Compound  Symmetry  Case  Method  Remark  Result  measured
Mg<sub>2</sub>SnSiN<sub>4</sub>  I-4, no. 82  -  PBE0@PBE  -  computed widest gap near the Fermi level 4.221 eV; computed gap between filled and empty levels 4.221 eV  -
SnPb<sub>3</sub>O<sub>4</sub>  I4mm, no. 107  -  rev-vdW-DF2  -  lattice constant a 5.628 Å; lattice constant c 10.01 Å; density 8.427 g/cm³; mean distance to the nearest neighbour 2.266 Å; mean spacing of the layers 5.004 Å  -
In<sub>3</sub>GaP<sub>4</sub>  Amm2, no. 38  neutral P<sub>Ga</sub>, periodic cell with 32 atoms  PBEsol  -  computed gap between filled and empty levels 0.143 eV  -
SiAsPO<sub>7</sub>  P2<sub>1</sub>, no. 4  -  PBEsol  -  computed band gap 3.14 eV  -
ZrTiO<sub>4</sub>  Pmc2<sub>1</sub>, no. 26  -  HSE06  -  computed widest gap near the Fermi level 4.312 eV; computed gap between filled and empty levels 4.312 eV  ZrTiO4 (alloy, Pbcn): band gap = 3.65 eV (diffuse reflectance at room temperature)
(100)-oriented PbGeSSe surface  Pmn2<sub>1</sub>, no. 31  8.0 Å thick film  MS2  doubtful: it includes the strain energy of another functional's geometry  surface energy 0.21 J/m²  -
(100)-oriented ScBN<sub>2</sub> surface  C2/m, no. 12  10.1 Å thick film  PBE  -  density of states within about 0.2 eV of the Fermi level 0.152 states/eV per atom  -
CuCrBr<sub>4</sub>  P2/m, no. 10  ultrathin sheet, 1L  vdW-DF2  -  cleavage energy 0.24 J/m²  -